First-principles data

With DFT-PBEsol, we obtain for a neutral N vacancy (site 4 of 5) in GaAl5N5P [Cm] (36-atom cell) a theoretical HOMO-LUMO energy gap ΔEHL of 0.000 eV. With DFT-r2SCAN, we obtain for the (110) tetragonal BaCaZn surface [No. 129] (10.9 Å film) a theoretical band-gap energy of 0.00 eV. Calculations on cubic NbFeCoGa [No. 216] with MACE-MPA-0 (machine-learned potential) yield a mean atomic volume of 13.1 Å3/atom. Calculations on the (100) surface of AgCuAl [I4mm] (7.8 Å film) with DFT-r2SCAN yield a surface energy per unit area of 1.43 J/m2. Calculations on CdHg2Zn3Te6 [Pm] with DFT-HSE06 yield a theoretical largest Eg near the Fermi energy of 1.133 eV and a theoretical HOMO-LUMO energy gap ΔEHL of 1.133 eV. With DFT-r2SCAN, we obtain for the (100) tetragonal SmCuSb₂ surface [No. 129] (4.3 Å film) a total magnetic moment per atom of 1.46 μB per atom. In the lab, TiO2 (Pbcn) shows a band gap of 3.18 eV (powder, nanostructure, valence-loss EELS and UV-VIS diffuse reflectance). With DFT-HSE06, we obtain for α-PbO2-type titanium dioxide a theoretical largest Eg near the Fermi energy of 4.216 eV and a theoretical HOMO-LUMO energy gap ΔEHL of 4.216 eV. Calculations on the (110) monoclinic Ba₂Sn₃O₈ surface [No. 12] (5.7 Å film) with DFT-PBEsol yield a theoretical Eg^dir of 2.202 eV. With DFT-r2SCAN, we obtain for a neutral Ga-on-Ca antisite (GaCa) in tetragonal Ca₂Cu₃InGa₄ [No. 115] (30-atom cell, from the pure elements) a formation enthalpy of 2.19 eV. With DFT-r2SCAN, we obtain for the (010) orthorhombic SrLaAuSTe₂ surface [No. 63] (7.2 Å film) a surface energy per unit area of 0.50 J/m2. With DFT (LDA), we obtain for the (101̄0) hexagonal Zr₂Ga surface [No. 194] (8.3 Å film) an E_vac − EF of 3.99 eV. With DFT-HSE06, we obtain for the (010) orthorhombic Au₂ZnAl₂ surface [No. 59] (8.7 Å film) an average DOS within approximately ±0.2 eV of the Fermi level of 0.295 states/eV per atom. Calculations on a neutral Co vacancy defect (VCo) in rhombohedral Co₃AuSb₁₂ [No. 148] (32-atom cell, from the pure elements) with DFT-r2SCAN yield a formation enthalpy of 1.40 eV. With DFT-r2SCAN, we obtain for orthorhombic AgAu₂Ge [No. 63] (remark: doubtful: it includes the strain energy of another functional's geometry) a formation energy from the elements of 0.11 eV/atom. Calculations on a neutral Hf-on-vanadium antisite (Hf_V) (site 1 of 2) in rhombohedral HfV₃C₄ [No. 166] (32-atom cell, from the pure elements) with DFT-r2SCAN yield a formation enthalpy of -0.42 eV. Calculations on the (100) monoclinic CaYAgS₃ surface [No. 11] (21.9 Å film) with HISS yield a theoretical Eg^dir of 2.045 eV. With DFT-PBEsol, we obtain for the (010) monoclinic Sr₂UCu₂S₅ surface [No. 12] (5.9 Å film) a mean nearest-neighbour (NN) spacing of 2.416 Å, a vertical distance between the film's topmost and bottommost nuclei of 4.397 Å and a shortest nearest-neighbor distance of 2.143 Å. With MS-PBEl, we obtain for a neutral vanadium vacancy defect (Va_V) in cubic V₆IrAl [No. 200] (32-atom cell) an average DOS within approximately ±0.4 eV of the Fermi level of 0.926 states/eV per atom. With DD-RSH-CAM, we obtain for monoclinic ordered BeSiP₁.₅As₀.₅ [No. 5] a theoretical largest Eg near the Fermi energy of 1.803 eV and a theoretical HOMO-LUMO energy gap ΔEHL of 1.803 eV. With PBEsol+U, we obtain for the (110) triclinic Ag₂PdCoF₆ surface [No. 2] (6.4 Å film) a total magnetic moment per atom of 0.30 μB per atom. Calculations on the (101̄0) hexagonal ScOsGe surface [No. 189] (12.0 Å film) with r²SCAN+SOC yield an average DOS within approximately ±0.2 eV of the Fermi level of 0.419 states/eV per atom. With DFT-r2SCAN, we obtain for the (110) monoclinic TaAu₅ surface [No. 12] (5.6 Å film) a mean nearest-neighbour (NN) spacing of 2.657 Å, a vertical distance between the film's topmost and bottommost nuclei of 4.499 Å and a shortest nearest-neighbor distance of 2.555 Å. Calculations on Ga substituting for Ge in CaGeO3 perovskite [Pnma] (1 in 8) with PET-MAD-S 1.6 (machine-learned potential) yield a substitution energy E_sub of 0.34 eV. With rMS-RPBEl, we obtain for a Cl-for-O substitution (ClO) in melilite-type Sr₂MnGe₂OS₆ (1 in 4) (remark: not the ground state) a net spin magnetization integrated over the cell of 19 Bohr magnetons and a maximum spin magnetic moment on a single atom of 4.299 Bohr magnetons.